Compound & Symmetry & Case & lab value & Functional & Remark & Result \\
\hline
perovskite O$_{3}$ScY & - & - & - & DFT-PBE & doubtful & electron effective mass m* 2.10 m0 \\
ordered Al$_{0.5}$In$_{0.5}$P$_{0.25}$As$_{0.5}$Sb$_{0.25}$ & Pmm2 & - & - & rSCAN & doubtful: it includes the strain energy of another functional's geometry & enthalpy of formation -0.42 eV atom⁻¹ \\
CoLaO$_{7}$Si$_{2}$ & Cmme & - & - & DFT (r2SCAN) & - & net spin moment 0.00 μB per atom \\
Ca2ZrTiO6 & P4/mmm & - & - & DFT-PBEsol & - & computed minimum vertical band gap 1.910 eV \\
Ba$_{2}$Si$_{6}$Sr & P$\bar{3}$m1 & (10$\bar{1}$0) biaxial strain, ε = -1.5% & - & PET-OMAD-S (machine-learned potential) & - & E$_{strain}$ 2.519 meV per atom; mean in-plane stress (negative in compression) -1.141 GPa \\
GaMgO$_{4}$Sc & R3m & (0001) biaxial strain, ε = -0.8% & - & DFT-PBEsol & doubtful & harmonic average of the effective mass of holes over crystal directions 1.473 m0 \\
Li$_{16}$N$_{8}$OSb$_{2}$ & R$\bar{3}$ & at a pressure of 9 GPa & - & DFT-PBE & - & mean atomic volume 9.0 A^3/atom \\
CO$_{2}$ & P4$_{3}$2$_{1}$2 & - & CO2 (Pa-3): volume 14.82 Å³/atom (150 K, diffraction) & DFT-PBE & - & mean atomic volume 7.8 A^3/atom \\
ordered Sn$_{0.25}$Si$_{0.75}$C & P$\bar{4}$3m & -3.6% strain applied along the [111] axis & - & DFT (r2SCAN) & - & mean atomic volume 11.3 A^3/atom \\
RuAl2B6 & R-3m & - & - & DFT-PBE & - & near-Fermi-level density of states (DOS, window half-width ≈ 0.2 eV) 0.444 states/eV per atom \\
cubic perovskite RbMgF3 & Pm-3m & - & - & WC & - & isotropic Poisson ratio (VRH) 0.239; longitudinal sound speed in the polycrystalline material 5.654 km s⁻¹; polycrystalline shear wave velocity 3.310 km s⁻¹; Θ$_{D}$ (elastic) 459.2 K \\
Cr$_{3}$Fe$_{2}$MgO$_{8}$ & Cm & - & - & PBE+U & - & net spin moment 0.43 μB per atom \\